Simulation summary

TiPdP (space group P-62m, hexagonal) was studied in r²SCAN, where its volume equals 14 Å³/atom.

Within r²SCAN, K4Ba3PaO8 (space group C2/m, monoclinic) is found to have a volume of 20 Å³/atom.

Li5Sn2 (space group R-3m, rhombohedral) was studied in r²SCAN, where its volume equals 18 Å³/atom. Measurements on Li5Sn2 (R-3m) find a volume of 18.37 Å³/atom (diffraction).

CuClF (space group Pmmn, orthorhombic) was studied in r2SCAN+U+rVV10, where its volume equals 17 Å³/atom.

Within r²SCAN, Ba8RhPt2Zn (space group P2/m, monoclinic) is found to have a volume of 45 Å³/atom.

Within r2SCAN+rVV10, C9H14N2O6 (space group P21, monoclinic) is found to have a volume of 8 Å³/atom.

Within r2SCAN+rVV10, gallium(III) telluride (space group C2/m, monoclinic) is found to have a volume of 32 Å³/atom.

Within r²SCAN, RbAg(SO4)2 (space group P-1) is found to have a volume of 15 Å³/atom.